First-principles data

compound; symmetry; system; method; remark; result; experiment
ordered In0.25Al0.75P; I-42m; neutral point defect In_Al (site 2 of 2), 32 atoms per supercell; HSE06; -; "computed widest DOS gap near the Fermi level E_F 2.282 eV; computed E_LUMO − E_HOMO 2.282 eV"; -
Ag2Cr3Se5STe; P31m; -; PBEsol; -; heat of formation -0.32 eV atom⁻¹; -
tantalum(IV) sulfide; -; point defect P_S in a sheet, 1 of 24 replaced; PBE; doubtful: it includes the strain energy of another functional's geometry; substitutional energy 1.37 eV; -
Ni4MnCu3; I4/mmm; -; PW91; doubtful; "density of states N(E) averaged over approximately E_F ± 0.4 eV 0.901 states/eV per atom; spin polarisation of the electronic states near the Fermi level -15.31 %"; -
stishovite (silicon dioxide); -; (100) facet, slab thickness = 14.7 Å; LAK; -; EA 3.47 eV; SiO2 (amorphous): electron affinity = 0.9 eV (298 K)
Mo3S4SeTe; Cm; freestanding sheet, N = 3 layers; PET-OMat-S+D3(BJ) (machine-learned potential); -; cleaving energy 0.54 J m-2; -
rock-salt germanium monotelluride; -; -; PBEsol; -; volume 25.7 Å3/atom; volume = 27.16 Å³/atom (diffraction)
ordered AlP0.4As0.6; Cm; neutral point defect V_P (site 1 of 2), 30-atom supercell, referenced to the pure elements; SevenNet-l3i5 (machine-learned potential); -; formation energy 3.83 eV; -
Cd2ZnCl6; C2/m; freestanding sheet, N = 2 layers; PBE+D3(BJ); -; ionization potential (IP) 7.90 eV; -
nickel monosilicide; Pmmn; -; WC; -; "density of states N(E) averaged over approximately E_F ± 0.2 eV 0.274 states/eV per atom; average band velocity magnitude at E_F 5.872 10⁵ m/s"; -
zinc-blende aluminum arsenide; -; neutral point defect V_As, 32 atoms per supercell; PBE+D3(BJ); -; largest on-site spin moment 0.037 μB; -
tetragonal LaC2; I4/mmm; neutral C interstitial, 24-atom cell; PBEsol; -; density of states N(E) averaged over approximately E_F ± 0.4 eV 0.338 states/eV per atom; -
(11-20)-oriented In3P2As surface; P3m1; slab thickness = 6.4 Å; B3LYP; -; computed E_g^dir 1.969 eV; -
AlMo; P2/m; -; PBEsol; -; volume 15.2 Å3/atom; -
SnGe2Se3; P3m1; -; rSCAN; doubtful: it includes the strain energy of another functional's geometry; heat of formation -0.22 eV atom⁻¹; -
(100)-oriented TiMoGe2Si2 surface; C2; slab thickness = 4.2 Å; PBEsol; -; work function 4.63 eV; -
ZrTiMoN3; Pm; -; r2SCAN; -; density of states N(E) averaged over approximately E_F ± 0.4 eV 0.316 states/eV per atom; -
(11-20)-oriented ordered Hf0.5Ti0.5C surface; R-3m; slab thickness = 4.8 Å; PBE; -; computed band gap 0.00 eV; -
GeBi2Te4; -; neutral Bi-on-Ge antisite in a sheet, under +3% of biaxial strain in its plane, 28-atom cell, from the pure elements; PBE; -; formation energy -0.27 eV; -
Ta2ZrPtSe8; C2; -; r2SCAN; -; density of states N(E) averaged over approximately E_F ± 0.4 eV 0.503 states/eV per atom; -
SnSSe; C2/m; freestanding sheet, N = 2 layers; rev-vdW-DF2; -; ionization potential (IP) 6.25 eV; -
B2 IrAl; -; point defect Cd_Al, 1 of 16 replaced; PBEsol; -; substitutional energy 2.33 eV; -
(110)-oriented zinc-blende gallium(III) arsenide surface; F-43m; slab thickness = 10.2 Å; HSE06@PBE; -; computed band gap 1.41 eV; bulk GaAs (F-43m): band gap = 1.42 eV (300 K)
boron nitride; P-6m2; point defect C_N (site 1 of 2), 5.56% C substitution; r2SCAN+rVV10; -; "a 2.512 Å; c-axis length 6.497 Å; average of the 3 shortest interatomic distances from the doping site 1.503 Å; relative change in mean atomic volume 0.754 %"; -
BAl2P2As; Imm2; (100) surface, 7.3 Å film; PBE+D3(BJ); -; EA 4.57 eV; -
(100)-oriented strontium bromide surface; Pnma; slab thickness = 11.5 Å; PET-OMat-S (machine-learned potential); -; surface formation energy 0.09 J m-2; -
InPbTe2; -; slab model of the (110) surface, approximately 13 Å thick, {100} in cubic notation, with germanium replacing the outermost lead; PBEsol; -; "average nearest-neighbor distance 2.943 Å; thickness t measured between outermost atomic centres 9.626 Å; substituent–host nearest-neighbor distance in the film 2.742 Å"; -
ordered Al0.75In0.25N; P-43m; -; PBEsol; -; compression modulus 182 GPa; -
antifluorite diiridium phosphide; -; -; PBE; -; volume 14.5 Å3/atom; volume = 14.19 Å³/atom (diffraction)
(11-20)-oriented thallium bismuth telluride surface; R-3m; slab thickness = 9.0 Å; PBE; -; ionization potential (IP) 4.40 eV; -
Ga6P5As; Pmm2; neutral As-on-P antisite (site 2 of 3), 24-atom cell, from the pure elements; PBEsol; doubtful: it includes the strain energy of another functional's geometry; formation energy 0.16 eV; -
BAlP2; R3m; -; MACE-MPA-0 (machine-learned potential); -; volume 16.1 Å3/atom; -